Simulation summary

* Sn2CdPb5Te8 (Cm): DFT (PBEsol) formation energy -0.32 eV/atom
* C8H4N2 (P21/c), at 0.5 GPa: DD-RSH-CAM calculated band gap 5.77 eV
* Nb2RuIrO8 (Imm2), +1.5% biaxial strain in the (001) plane: DFT (LDA) magnetic moment 0.05 μB/atom
* Au4AgBi (C2/m): MS1 density of states within about 0.2 eV of the Fermi level 0.276 states/eV per atom
* Mn5Ru (Amm2): WC calculated band gap 0.00 eV
* PdCo7 (Imm2): MACE-MPA-0 (machine-learned potential) volume 11.6 Å³/atom
* Cu2Ni3Co3 (Pmn21), +2.25% shear strain between [010] and [100]: BEEF-vdW magnetic moment 0.82 μB/atom
* Ni2CoRuSi8 (R-3m), -1% uniaxial strain along [1-100]: DFT (PBEsol) mean transverse strain 0.333 %
* SnNbHfS6 (P-31c): DFT (LDA) density of states within about 0.4 eV of the Fermi level 0.248 states/eV per atom
* Ag2CaBaAs2 (P-3m1), -1.5% uniaxial strain along [11-20]: hybrid DFT (HSE06) calculated band gap 0.49 eV
* C34H44 (P-1), at 1.5 GPa: HISS calculated smallest direct gap 2.249 eV, hole mass (harmonic mean over directions) 5.297 m_e
* BiZnPd5 (P4/mmm): DFT (PBEsol) formation energy -0.28 eV/atom
* Ni3PdPt (Imm2): DFT (PBEsol) calculated band gap 0.00 eV
* AlCrF6 (Fm-3m), on the lattice of MoAlF6: DFT (LDA) largest spin moment on one atom 2.750 μB
* C8H10N2O6 (P1): r2SCAN+D3(BJ) volume 8.9 Å³/atom [measured: volume 9.63 Å³/atom (293 K, diffraction)]
* Al3CuRh4 (R-3m), +1% uniaxial strain along [1-100]: PET-MAD-S 1.6 (machine-learned potential) volume 13.2 Å³/atom
* AlNi6Se2 (I4mm): DFT (r2SCAN) (remark: doubtful: two programs disagree under PBEsol) mean distance from the Se site to its first shell of neighbours 2.406 Å
* Al2Rh3Fe (P4/mmm), -2.4% biaxial strain in the (001) plane: DFT (PBEsol) strain normal to the (001) plane 2.987 %
* Rb4ZnCdGeSn (Cm): DFT (PBEsol) hole mass (harmonic mean over directions) 1.005 m_e
* Ti3SnO (Pm-3m): SevenNet-0 (machine-learned potential) lowest optical phonon at the zone centre (negative if imaginary) 122.7 cm⁻¹
* Pd2Ir5W (Fmmm): DFT (PBEsol) density of states within about 0.2 eV of the Fermi level 0.882 states/eV per atom
* cesium manganese tribromide (P63/mmc), -1% biaxial strain in the (0001) plane: DFT (PBEsol) (remark: not the ground state) lattice constant a 7.469 Å, lattice constant c 6.419 Å, density 4.579 g/cm³, mean distance to the nearest neighbour 2.868 Å, shortest distance from Mn to its first shell of neighbours 2.651 Å, longest distance from Mn to its first shell of neighbours 2.651 Å [measured: unstrained CsMnBr3 (CsNiCl3 type, P63/mmc): density 4.3 g/cm³ (298 K, pycnometry); unstrained CsMnBr3 (P63/mmc): a = 7.618, c = 6.519 Å (powder X-ray diffraction)]
* Sc2CuAgO4 (P-6m2): DFT (r2SCAN) (remark: doubtful) hole mass (harmonic mean over directions) 5.330 m_e
* AlZnFe2 (I4/mmm), spins alternating (110) planes: DFT (PBEsol) density of states within about 0.4 eV of the Fermi level 0.853 states/eV per atom, spin polarisation near the Fermi level 10.85 %, largest spin moment on one atom 2.035 μB, energy relative to the ferromagnetic start 94.54 meV per Fe atom
* HfTi3C4 (Cmmm): MACE-MPA-0 (machine-learned potential) formation energy -0.88 eV/atom
* TaNbVO6 (P42nm): DFT (PBEsol) (remark: not the ground state) magnetic moment 0.31 μB/atom
* SnGe3Pb6 (I-4m2), +3% biaxial strain in the (001) plane, other dimensions held: DFT (r2SCAN) density of states within about 0.2 eV of the Fermi level 0.233 states/eV per atom, energy relative to the unstrained cell 14.35 meV/atom, mean in-plane stress, positive in tension 2.132 GPa
* Rb2KCu3Bi2 (R-3m): PBEsol+D3(BJ) (remark: doubtful: it includes the strain energy of another functional's geometry) formation energy 0.03 eV/atom
* CdYAsO (P4/nmm): DFT (r2SCAN) hole mass (harmonic mean over directions) 0.406 m_e, shear modulus (Hill average) 32.35 GPa, Young's modulus (Hill average) 85.12 GPa, elastic constant C11 167.0 GPa, elastic constant C12 43.22 GPa
* tetragonal diplatinum silicide, +1% uniaxial strain along [110]: DFT (r2SCAN) density of states within about 0.2 eV of the Fermi level 0.249 states/eV per atom, mean Fermi velocity 10.57 10⁵ m/s, energy relative to the unstrained cell 1.707 meV/atom, uniaxial stress, positive in tension 3.407 GPa
* CdMg3NaP3 (Pmm2): DFT (LDA) (remark: doubtful: it includes the strain energy of another functional's geometry) formation energy -0.44 eV/atom
* Mg2PbCl6 (P-31m), +3.38% shear strain between [1-100] and [11-20]: HSE12s calculated band gap 5.23 eV